{"formula": "Ag2GeS2Te", "sg": "Imm2", "xc": "HSE06", "calculated VBM–CBM gap [eV]": 0.97}
{"formula": "In3Se2S2", "sg": "C2/m", "xc": "r²SCAN+D3(BJ)", "mean density of states in a window of roughly ±0.4 eV centred on E_F [states/eV per atom]": 0.183}
{"formula": "AlB2N2P", "sg": "I-4m2", "xc": "LDA", "V/N [Å^3/atom]": 9.1}
{"formula": "In3Ga3SSe5", "sg": "Cm", "xc": "r²SCAN", "remark": "doubtful: it includes the strain energy of another functional's geometry", "enthalpy of formation [eV/atom]": -0.67}
{"formula": "Ir2In2Al", "sg": "C2/m", "xc": "N12", "V/N [Å^3/atom]": 17.4}
{"formula": "ordered Ge0.5Si2.5C", "sg": "Pmm2", "xc": "LAK", "enthalpy of formation [eV/atom]": 0.28}
{"formula": "ordered Al0.25In0.75As0.25Sb0.75", "sg": "Cm", "xc": "PET-OMat-S (machine-learned potential)", "enthalpy of formation [eV/atom]": -0.15}
{"formula": "FeAsS", "sg": "P21/c", "case": "at 1.5 GPa", "xc": "r²SCAN", "V/N [Å^3/atom]": 14.1, "measured": "FeAsS (P21/c) at ambient pressure: volume = 14.62 Å³/atom (diffraction)"}
{"formula": "SiC", "sg": "Cmmm", "case": "at 3 GPa", "xc": "LDA", "frequency of the lowest Γ-point optical mode (negative values denote imaginary frequencies) [cm^-1]": 230.2}
{"formula": "Ga2Al4N3As3", "sg": "Cm", "case": "-0.8% uniaxial deformation along [100]", "xc": "PBEsol", "frequency of the lowest Γ-point optical mode (negative values denote imaginary frequencies) [cm^-1]": 43.42}
{"formula": "YCuSe2", "sg": "C2/m", "xc": "r²SCAN", "bulk modulus B [GPa]": 56}
{"formula": "BaCaMg6La4", "sg": "I4/mmm", "xc": "WC", "mean density of states in a window of roughly ±0.4 eV centred on E_F [states/eV per atom]": 0.944, "formation energy referenced to the P4/mmm phases of BaMg3La2 and CaMg3La2 [meV/atom]": 1.984}